First-principles data

WLiRbO4 [Cc] was studied in DD-r2SCANH with spin-orbit coupling, where its calculated band-gap energy equals 8.6 eV.

Within HSE, Mg3CaTe4 [P-43m] is found to have a calculated band-gap energy of 3.2 eV.

Within HSE, Al8C3N4 [R-3m] is found to have a calculated band-gap energy of 0.0 eV.

PtPb2I6 [C2/m] was studied in r2SCAN+rVV10, where its calculated band-gap energy equals 1.5 eV.

Tl3GeTe3 [P-1] (non-spin-polarized) was studied in r2SCAN+rVV10, where its calculated band-gap energy equals 0.8 eV.

Bi2TeSeI2 [Pmn2_1] was studied in HSE06+D3, where its calculated band-gap energy equals 1.8 eV.

Within HSE, CuAgBaS2 [I-4m2] is found to have a calculated band-gap energy of 2.0 eV.

Within r²SCAN, ScZrSiP [Cmcm] is found to have a calculated band-gap energy of 0.0 eV.

HgMg2F6 [C2/m] was studied in HSE, where its calculated band-gap energy equals 4.7 eV.

Within HSE, SnCs4SeCl4 [C2/m] is found to have a calculated band-gap energy of 2.2 eV.

Within HSE, Sb3AsS6 [P-1] is found to have a calculated band-gap energy of 2.3 eV.

Within HSE, BeSiO3 [I-42d] is found to have a calculated band-gap energy of 7.5 eV.

Sn2Ca2Si3O12 [I4_1/acd] was studied in r2SCANh, where its calculated band-gap energy equals 5.1 eV.

Within r2SCAN+rVV10, VLiO2F2 [I4_1md] is found to have a calculated band-gap energy of 2.0 eV.

Within rev-vdW-DF2, RuLaSi3 [I4mm] is found to have a calculated band-gap energy of 0.0 eV. Measurements on RuLaSi3 (I4mm) find a band gap of 0 eV (a metal, no gap).

HfLi2S3 [Immm] was studied in rev-vdW-DF2, where its calculated band-gap energy equals 1.1 eV.

ordered Sr0.5Ca2.5P2 [C2] was studied in LAK, where its calculated band-gap energy equals 2.1 eV.

Within HSE, KFeO2 (potassium ferrite) [I-42d] is found to have a calculated band-gap energy of 4.6 eV.

Within r2SCAN+rVV10, AuHgTeCl [P2_1/m] is found to have a calculated band-gap energy of 0.6 eV.

Mn4MgSe5 [I-4] was studied in HSE, where its calculated band-gap energy equals 3.4 eV.

Within r2SCAN+rVV10, VI2 (vanadium diiodide) [Pnma] is found to have a calculated band-gap energy of 1.8 eV.

Within GGA-PBEsol, Ba2LiNaF6 [Fm-3m] is found to have a calculated band-gap energy of 6.4 eV.

CsPaF6 [R-3] was studied in HSE, where its calculated band-gap energy equals 6.7 eV.

Within r²SCAN, WO3 (tungsten(VI) oxide) [P6mm] is found to have a calculated band-gap energy of 2.7 eV. Measurements on WO3 (monoclinic) find a band gap of 2.6 eV (approximate value).

Within HSE, Cd3LiCsTe4 [Cm] is found to have a calculated band-gap energy of 1.9 eV.

Within HSE, CaCO3 (calcium carbonate) [P321] is found to have a calculated band-gap energy of 7.0 eV.

Within HSE, Li3NbO4 (lithium orthoniobate) [I-42m] is found to have a calculated band-gap energy of 7.1 eV.

SnMgNa2S4 [P2/m] was studied in HSE, where its calculated band-gap energy equals 1.6 eV.

chalcopyrite-type LiPN2 was studied in HSE, where its calculated band-gap energy equals 5.1 eV.

Within r²SCAN, RuBaSbF [P4/nmm] (non-spin-polarized) is found to have a calculated band-gap energy of 0.0 eV.

BeMgI4 [I-42m] was studied in HSE, where its calculated band-gap energy equals 4.3 eV.

Within r²SCAN, GaRh3Ca2 [R-3m] is found to have a calculated band-gap energy of 0.0 eV.